Simulation summary

## Ba4CuO6Zn (C2/m, monoclinic)
PBEsol+SOC results
magnetization M: 0.08 μB per atom

## Mo2Te6Ti (R-3, rhombohedral), lattice fixed to that of Hf2TiTe6
mBEEF results
magnetization M: 0.46 μB per atom

## GaNi2Pd (P4/mmm, tetragonal)
BLYP results
magnetization M: 0.19 μB per atom

## Cl2H4O2V (C2/m, monoclinic)
PBEsol+SOC results
remark: not the ground state
magnetization M: 0.33 μB per atom

## CoSi2WZr (I-4m2, tetragonal)
BEEF-vdW results
magnetization M: 0.27 μB per atom

## CoMnNiPt (Pmmm, orthorhombic), (001)-plane biaxial strain: +1.5%, cell clamped out of plane
WC results
magnetization M: 1.50 μB per atom

## AlNi5 (Cmmm, orthorhombic), -4.5% strain applied along the [001] axis
AM05 results
magnetization M: 0.21 μB per atom

## CoCuPt (P4/nmm, tetragonal)
optB88-vdW results
magnetization M: 0.63 μB per atom

## Ir2O8TaV (Immm, orthorhombic), -1% (001) biaxial strain
HSE results
magnetization M: 0.00 μB per atom

## GdNaSe2 (R-3m, rhombohedral), -0.8% (0001) biaxial strain
BLYP+U results
magnetization M: 1.75 μB per atom

## AuCa2Co3 (R-3m, rhombohedral)
GGA-PBEsol results
magnetization M: 0.60 μB per atom

## Sr2FeCuO6 (R-3), on the lattice of Sr2FeAuO6
MVS results
magnetization M: 0.50 μB per atom

## Cr2Sb2Sr (P-3m1, trigonal)
GGA-PBEsol results
magnetization M: 1.59 μB per atom

## Fe2V (Immm, orthorhombic)
LDA results
remark: doubtful
magnetization M: 1.08 μB per atom

## VAlO3 (R-3)
PBEsol+SOC results
magnetization M: 0.40 μB per atom

## Au3Co (R-3m, rhombohedral)
GGA-PBEsol results
magnetization M: 0.45 μB per atom

## Co2FeGa (P4/mmm, tetragonal), lattice fixed to that of Co2FeAl
GGA-PBEsol results
magnetization M: 1.22 μB per atom
lab value: unstrained Co2FeGa (Fm-3m): saturation moment per atom = 1.26 μB

## VInSbF6 (P3), +2% biaxial strain in the (0001) plane
HSE results
magnetization M: 0.33 μB per atom

## Mn2MoPt (P4/mmm, tetragonal), lattice fixed to that of CrMn2Pt
TM results
remark: doubtful
magnetization M: 0.93 μB per atom

## CoMn (Pm-3m, cubic)
GGA-PBEsol results
magnetization M: 1.99 μB per atom

## ordered TiZn0.75Hg0.25 (I4/mmm, tetragonal)
LDA results
magnetization M: 0.00 μB per atom

## MnSeF (P3m1), +1.5% shear strain between [11-20] and [1-100]
r2SCAN+rVV10 results
magnetization M: 1.33 μB per atom

## Ag2MnS4Sn (I-42m, tetragonal)
PBEsol+U results
magnetization M: 0.00 μB per atom

## Co2Fe3Ni (P2/m, monoclinic)
GGA-PBEsol results
magnetization M: 2.00 μB per atom

## alpha-cobalt (P63/mmc, hexagonal), [1-100]–[0001] shear strain: +3%
AM05 results
magnetization M: 1.61 μB per atom
lab value: unstrained Co (P63/mmc): saturation moment per atom = 1.72 μB (extrapolated to 0 K)

## CoMn7 (Fm-3m, cubic)
GGA-PBEsol results
remark: doubtful
magnetization M: 0.08 μB per atom

## Pd3V (Pm-3m, cubic), +0.8% (111) biaxial strain
WC results
remark: not the ground state; doubtful
magnetization M: 0.31 μB per atom

## GeNi2Ru2Si (P4mm, tetragonal)
LAK results
magnetization M: 0.59 μB per atom

## Fe2Ni2Tl (R-3m, rhombohedral)
HSE12s results
magnetization M: 1.64 μB per atom

## CrCs2F5 (P4/mmm, tetragonal)
HSE results
magnetization M: 0.00 μB per atom

## spinel nickel germanate
r2SCAN+rVV10 results
magnetization M: 0.57 μB per atom

## ScMnAu4 (P4/mmm)
HSE results
magnetization M: 0.68 μB per atom